Simulation summary

α-ThC2 [C2/c] | r²SCAN-L | unit-cell parameter a: 6.737 Å | b lattice parameter: 4.249 Å | length of lattice vector c: 6.742 Å | unit cell parameter beta: 103.49 °; vs measured: a = 6.691, b = 4.231, c = 6.744 Å (monoclinic C2/c, powder, on the paper's own axes)
K3Ta2AsS11 [Cc] | AM05 | unit-cell parameter a: 14.416 Å | b lattice parameter: 12.906 Å | length of lattice vector c: 9.566 Å | unit cell parameter beta: 98.43 °